- Y3ScAl4O12 in Pm, No. 6, interstitial H atom: r2SCAN meta-GGA binding energy of one added H atom -3.26 eV, volume that one added H atom takes up 2.8 Å³, change of the cell's net moment with one H atom added 1 μB
- sodium tantalate (NaTaO3) in R-3, No. 148: r2SCAN meta-GGA density 6.54 g/cm³, energy above competing phases 29 meV/atom, cohesive energy 6.36 eV/atom; vs experimental value: NaTaO3 (perovskite type, Pnma): density = 7.119 g/cm³ (X-ray cell volume)
- mercury(II) molybdate (HgMoO4) in P-1, No. 2: r2SCAN+U volume 13.7 Å³ per atom; vs experimental value: HgMoO4 (C2/c): volume = 13.58 Å³/atom (diffraction)
- Pd2Ag in I4/mmm, No. 139: r2SCAN meta-GGA magnetic moment 0.00 μB per atom
- Pb2CdS3 in P-3m1, No. 164: r2SCAN+rVV10 magnetic moment 0.00 μB per atom
- (100)-oriented SrCa2Ru2O7 surface in Cmc2_1, No. 36: r2SCAN meta-GGA (remark: on (100), O next to Ca, H to Ca and O) barrier to splitting adsorbed H2O in r2SCAN 0.07 eV, transition-state energy for splitting H2O in r2SCAN -1.00 eV
- triiron aluminide (Fe3Al) in P4/mmm, No. 123, (001) slab, slab: large: r2SCAN meta-GGA adsorption energy of N by r2SCAN -1.19 eV, adsorption energy of O by r2SCAN -1.34 eV, adsorption energy of N less that of O by r2SCAN 0.14 eV
- (001)-oriented La2Ni5P5 surface in I4/mmm, No. 139, without spin polarization: r2SCAN meta-GGA work function 5.15 eV
- Zr3N in P6322, (11-21) surface: DFT-LDA surface energy 2.06 J/m²
- Ca4Ge2S3 in P-3m1, No. 164: r2SCAN+rVV10 magnetic moment 0.00 μB per atom
- delafossite CuCoO2 in R-3m, No. 166, without spin polarization: r2SCAN+U density 6.51 g/cm³
- (111)-oriented NbV5C3 surface in C2/m, No. 12: r2SCAN meta-GGA work function 4.25 eV